DFT results

With HSE06, we obtain for gallium(III) telluride (Imm2) a computed smallest direct gap of 1.161 eV.
Calculations on CuCd (P4/mmm) with mBEEF yield a density of states within about 0.2 eV of the Fermi energy of 0.247 states/eV per atom and a mean Fermi speed of 14.23 10⁵ m/s.
Calculations on GaCd$_2$LiTe$_4$ (I$\bar{4}$2m) with PBEsol yield an electron band mass of 0.12 m₀.
Calculations on cesium uranate (I4/mmm) (+0.75% equibiaxial strain in (001)) with PBEsol yield an energy relative to the unstrained structure of 1.026 meV/atom and a mean in-plane stress (negative in compression) of 1.093 GPa.
With rVV10, we obtain for C$_6$H$_{16}$ClIN$_2$Zn (C2/c) a wavenumber of the lowest-lying optical phonon at the Brillouin zone centre (negative if imaginary) of 19.84 cm^-1.
Calculations on corundum-type gallium(III) oxide (+1.2% equibiaxial strain in (10$\bar{1}$0)) with PBEsol yield an energy relative to the unstrained structure of 2.923 meV/atom and a mean in-plane stress (negative in compression) of 4.230 GPa.
With LMBJ, we obtain for CaSnO3 (R-3) (remark: doubtful) a directional harmonic mean hole mass ⟨1/m$_h$*⟩⁻¹ of 2.622 m₀.
Calculations on BiZrSr$_2$O$_6$ (P2$_1$/c) with r2SCAN yield a computed bandgap energy of 0.0 eV.
Calculations on AuK$_3$S$_2$ (R32) with r2SCAN yield a formation energy per atom of -0.9 eV atom⁻¹.
With SCAN, we obtain for Al$_3$Pt$_2$Nb (P4/mmm) a computed bandgap energy of 0.0 eV.
With PBEsol, we obtain for BiZnMgSbN$_4$ (Pc) (+1% equibiaxial strain in (001)) an energy at which optical absorption first reaches 10 per micrometre of 1.624 eV, a reflectance R at λ = 589 nm of 27.63 %, a refractive index at 589 nm of 2.544, an imaginary part of the refractive index at 589 nm of 1.226, a refractive index at 193 nm of 2.050 and an imaginary part of the refractive index at 193 nm of 1.651.
Calculations on rocksalt cadmium selenide (+3.6% shear deformation between [110] and [001]) with MS-B86bl (remark: doubtful: the average over energy may be far from the value at the Fermi level itself, and can even change the other way) yield a density of states within about 0.2 eV of the Fermi energy of 0.244 states/eV per atom.
Calculations on cesium tribromide (R$\bar{3}$m) with r2SCAN yield a computed smallest direct gap of 2.709 eV.
With r2SCAN, we obtain for PbSnTe2 (C2/m) a cell volume per atom of 34 Å^3/atom.
Calculations on Co3Ga2B2 (Cmmm) with MACE-MPA-0 (machine-learned potential) yield a bulk modulus B of 191 GPa.
With PBEsol, we obtain for GaIn$_2$P$_2$As (Immm) (P = 5 GPa) a cell volume per atom of 19 Å^3/atom.
Calculations on Al$_2$Ga$_6$Se$_5$S$_3$ (P3m1) with evGW0@r2SCAN yield a computed smallest direct gap of 2.876 eV.
Calculations on PdBaAs (P$\bar{6}$m2) with LDA (remark: doubtful: the average over energy may be far from the value at the Fermi level itself, and can even change the other way) yield a density of states within about 0.2 eV of the Fermi energy of 0.660 states/eV per atom.
Calculations on Co$_2$MoY$_2$ (Immm) with PET-OMat-S (machine-learned potential) yield a bulk modulus B of 103 GPa.
Calculations on ordered Ta$_{0.25}$Nb$_{0.75}$N (P2$_1$/m) (P = 3 GPa) with r2SCAN yield a cell volume per atom of 11 Å^3/atom.
Calculations on EuNiGa6 (P4/mmm) with optPBE-vdW yield a density of states within about 0.2 eV of the Fermi energy of 0.459 states/eV per atom and a largest atomic spin magnetic moment of 6.544 μB.
With r2SCAN+D4, we obtain for C$_4$H$_{12}$Br$_4$CuN$_2$ (C2/c) (P = 12 GPa) a largest atomic spin magnetic moment of 0.466 μB.
Calculations on Ca$_2$AsI (P3m1) (+2.25% shear deformation between [0001] and [1$\bar{1}$00]) with r2SCAN yield an average nearest-neighbor distance ⟨d$_{NN}$⟩ of 2.977 Å, a shortest I–X distance (X in the first shell) of 3.149 Å and a longest I bond length in the first coordination shell of 3.298 Å.
With HSE12s, we obtain for Zn$_2$Pt$_3$Fe (P4/mmm) a magnetic moment of 0.7 μ_B/atom.
With LDA, we obtain for PbHgTe$_2$ (P6$_3$mc) (remark: without LO-TO splitting) a top zone-centre optical mode of 144 cm^-1.
Calculations on Ni$_2$PtCoGe$_2$ (P4mm) (fixed PdPtNi$_2$Ge$_2$ cell) with r2SCAN yield a density of states within about 0.2 eV of the Fermi energy of 0.282 states/eV per atom, a spin polarization near the Fermi level of -24.21 % and a largest atomic spin magnetic moment of 1.464 μB.
Calculations on Ni$_3$Co$_3$Fe (I4mm) with SCAN+rVV10 yield a magnetic moment of 1.5 μ_B/atom.
With HSE06, we obtain for TiRh (P4/mmm) (+3% shear strain between [100] and [001]) a computed bandgap energy of 0.0 eV. Experimentally, unstrained TiRh (phase not stated) has a band gap of 0 eV (a metal, no gap).
With HSE06, we obtain for Pd3PtCu4 (P4/mmm) (P4/mmm order with 33% unlike pairs) a density of states within about 0.4 eV of the Fermi energy of 0.537 states/eV per atom.
Calculations on LaMnSi2 (Cmcm) with LDA yield a density of states within about 0.2 eV of the Fermi energy of 0.543 states/eV per atom, a spin polarization near the Fermi level of -22.24 % and a largest atomic spin magnetic moment of 1.653 μB. Measurements on LaMnSi2 (Cmcm) find an ordered moment of 2.07 μB (for Mn, 2 K, neutron powder diffraction).
Calculations on CdCu$_2$SiTe$_4$ (Aem2) with r2SCAN yield a bulk modulus B of 49 GPa.
Calculations on CuPt$_2$ (Fd$\bar{3}$m) with r2SCAN yield a formation energy per atom of 0.2 eV atom⁻¹.